Simulation summary

Cu2Zn2Ge3I12 [P-1], substitutional gallium impurity at the germanium site by derived from HSE06, and from the study of a defect (r²SCAN+rVV10, against HSE06's band edges) -> energy separation between the dopant's acceptor level and the closer band edge 1.03 eV
NiIn8Se7 [R3m] by r²SCAN+rVV10 -> net magnetic moment μ 0.00 Bohr magnetons per atom
K4ZnO3 [P-1] by r2SCAN -> density 2.93 g/cm^3, E_compound − E_competing phases -7 meV atom⁻¹, cohesive energy 3.06 eV atom⁻¹
Mg3Rh3Bi [R-3m] by r2SCAN -> formation energy from the elements -0.43 eV atom⁻¹
HfPtSn [F-43m] by r²SCAN+rVV10 -> atomic volume 21.0 Å^3/atom [measured: volume = 20.94 Å³/atom (diffraction)]
Li4BaSrCaSi2N6 [C2] by an estimate of Ce³⁺'s light (PBEsol ΔSCF and a learned potential's force constants, scaled to measurement) -> estimated Ce³⁺ 5d→4f emission energy 2.05 eV
Li4HgCdSn2S8 [P-42m] by r²SCAN+rVV10 -> calculated band gap Eg 2.07 eV
Ta3Ru [Immm], interstitial H by r2SCAN -> H binding energy (one added atom) -0.18 eV, ΔV on adding one H atom 3.0 Å³, change in total magnetic moment of the cell on adding one H atom 0.00 μ_B
MgNiO2 [R-3m] by r²SCAN+U -> G 121 GPa, elastic modulus 300 GPa
Th9O10Te8 [I4/mmm] by r²SCAN+rVV10 -> area-averaged γ of the equilibrium crystal shape (ECS) 0.54 J/m2, largest {hkl} Wulff area fraction 69 %, flatness of the equilibrium crystal shape 4.3, elongation of the Wulff shape 1, sphericity of the Wulff shape 0.65, formation energy of a 5 nm nanoparticle -2.943 eV atom⁻¹
KNa3Ba4B24Se4 [C2] by r2SCAN (remark: with most of the surface rearranged) -> largest {hkl} Wulff area fraction 71 %
Hg3AlAsSF4 [P3m1] by r²SCAN+rVV10 -> density 7.19 g/cm^3, E_compound − E_competing phases 52 meV atom⁻¹, cohesive energy 3.43 eV atom⁻¹
KLa2InO5 [I4/mcm] by HSE06 -> calculated smallest direct band-gap energy Eg,dir 3.99 eV
CaIr2Si2(100) surface [P4/nmm] by r2SCAN -> surface energy 1.64 J/m2
Tl2NbSe2 [R3m] by r²SCAN+rVV10 -> energy of exfoliation 36.1 meV Å⁻², exfoliation energy without dispersion correction 18.4 meV Å⁻²
Sc2Zr3WN6 [C2/m] by r2SCAN -> density 7.67 g/cm^3, E_compound − E_competing phases 83 meV atom⁻¹, cohesive energy 6.88 eV atom⁻¹, electronic density of states at the Fermi level N(EF) 0.26 per eV per atom
RbHf5Zr2N8 [P-6m2] by r2SCAN -> atomic volume 12.7 Å^3/atom
HfZn2Al [P4/mmm], (110) surface by r2SCAN -> vacuum work function 4.18 eV
CaY7Si3O16(AsO4) [P1] by r2SCAN -> formation energy from the elements -3.43 eV atom⁻¹
TiNb2C2 [R-3m] by r2SCAN -> atomic volume 12.5 Å^3/atom
Ag2HgSnTe2Se2(100) surface [C2] by the study of adsorption in HSE06 (starting from r²SCAN+rVV10's structures) -> sulfur adsorption energy calculated with the HSE06 hybrid functional 1.13 eV
Ag2CdGeTeSe3 [Cm] by HSE06 with spin-orbit coupling where it matters, at 300 K -> density of states effective mass of holes calculated with the HSE06 hybrid functional 0.52 mₑ
V3WO10(001) surface [Pm] by r2SCAN -> surface energy 0.28 J/m2
α-Si3N4 by r2SCAN -> G 145 GPa, elastic modulus 362 GPa [measured: Young's modulus = 310 GPa (α, ceramic); Si3N4 (phase not stated): shear modulus = 122 GPa]